According to HSE, AlHBr in #71 (on the lattice of TlHBr) has a computed smallest direct gap of 2.477 eV.
At the r²SCAN level, GaCd₂AgSe₄ in #121 shows a computed smallest direct gap of 0.862 eV. When GaCd2AgSe4 (Pmn21) is measured, the band gap is 1.7 eV (293 K, optical absorption edge).
According to r²SCAN+D4, HgZn₄STe₄ in #160 has a computed smallest direct gap of 0.213 eV.
At the GGA-PBEsol level, Au₂SiS₃ in #36 shows a computed smallest direct gap of 1.419 eV.